Computed values

compound	symmetry	case	method	remark	result	experimental value
Mg2ZnO3	P-3m1	-0.75% biaxial strain in the (0001) plane	rigid-ion Morse (force field)	-	volume 9 Å³/atom	-
Pd6GeSi5	P4mm	-	r2SCAN	-	calculated band gap 0.0 eV	-
KPbAs	P4_2/mmc	-	PBEsol	-	volume 35 Å³/atom	-
indium metal (In)	Fm-3m	-	RPBE	-	bulk modulus 31 GPa	In (I4/mmm): bulk modulus 39.1 GPa (piston-cylinder compression)
Cu3Al	P4/mmm	-3% uniaxial strain along [001]	EAM (force field)	-	volume 12 Å³/atom	-
TiWAl6	P4/mmm	-	LDA	-	energy of formation -0.3 eV/atom	-
TiFe5Co6	P2/m	+1.5% shear strain between [001] and [010]	LDA	-	net moment 1.8 μB/atom	-
Ni3Sn4	C2/m	+0.5% biaxial strain in the (001) plane	PBE	-	density of states within about 0.2 eV of the Fermi level 0.445 states/eV per atom; energy relative to the unstrained cell 0.398 meV/atom; mean in-plane stress, positive in tension 0.774 GPa	-
InAl4P5	R3m	-1% uniaxial strain along [0001]	PBEsol	-	volume 22 Å³/atom	-
InAl3O6	Cm	-1% biaxial strain in the (001) plane	PBE	-	mean electron mass 0.34 m_e	-
TiNi2Zn	Pmmm	-	PBE	-	energy of formation -0.4 eV/atom	-
InSc2AlO6	R3	-	LAK	-	calculated band gap 4.5 eV	-
Ti2Nb3N5	R-3m	-	r2SCAN+D3(BJ)-ATM	-	density of states within about 0.2 eV of the Fermi level 0.434 states/eV per atom	-
Al3P2As	Imm2	+2% uniaxial strain along [001]	PET-OMAD-S (machine-learned potential)	-	volume 21 Å³/atom	-
Sr2BiTaO6	R-3	-	LAK	doubtful	mean electron mass 0.84 m_e	-
SnGe	F222	-3.6% biaxial strain in the (100) plane, other dimensions held	PET-MAD-S 1.6 (machine-learned potential)	-	energy relative to the unstrained cell 31.42 meV/atom; mean in-plane stress, positive in tension -6.618 GPa	-
zinc-blende cadmium(II) selenide	-	-3% uniaxial strain along [001]	PBE	without LO-TO splitting	top optical phonon 159 cm-1	unstrained CdSe (zincblende, F-43m): zone-centre TO phonon 169 cm⁻¹ (300 K)
chromium orthoniobate (CrNbO4)	I-4m2	+0.5% biaxial strain in the (110) plane	r2SCAN+rVV10	-	net moment 0.5 μB/atom	-
lead zirconate titanate 50/50 (Pb2ZrTiO6)	Fm-3m	-	r2SCAN	-	calculated smallest direct gap 2.911 eV	-
GePtF6	R-3m	-	PBE	doubtful	hole mass (harmonic mean over directions) 2.629 m_e	-
TiHf2C2N	I4mm	-4.5% uniaxial strain along [110]	PBEsol	-	mean transverse strain 0.819 %	-
chalcopyrite lithium gallium ditelluride	I-42d	-	PBEsol	-	volume 29 Å³/atom	-
alpha-gallia	-	-	PBEsol	-	mean electron mass 0.22 m_e	Ga2O3 (alpha (corundum, rhombohedral), R-3c): electron mass 0.297 m_e (film, in the basal plane, infrared ellipsometry)
Ca3SiSe	Imma	-3% biaxial strain in the (001) plane, other dimensions held	r2SCAN	-	mean distance to the nearest neighbour 2.802 Å; shortest distance from Si to its first shell of neighbours 2.881 Å; longest distance from Si to its first shell of neighbours 2.992 Å	-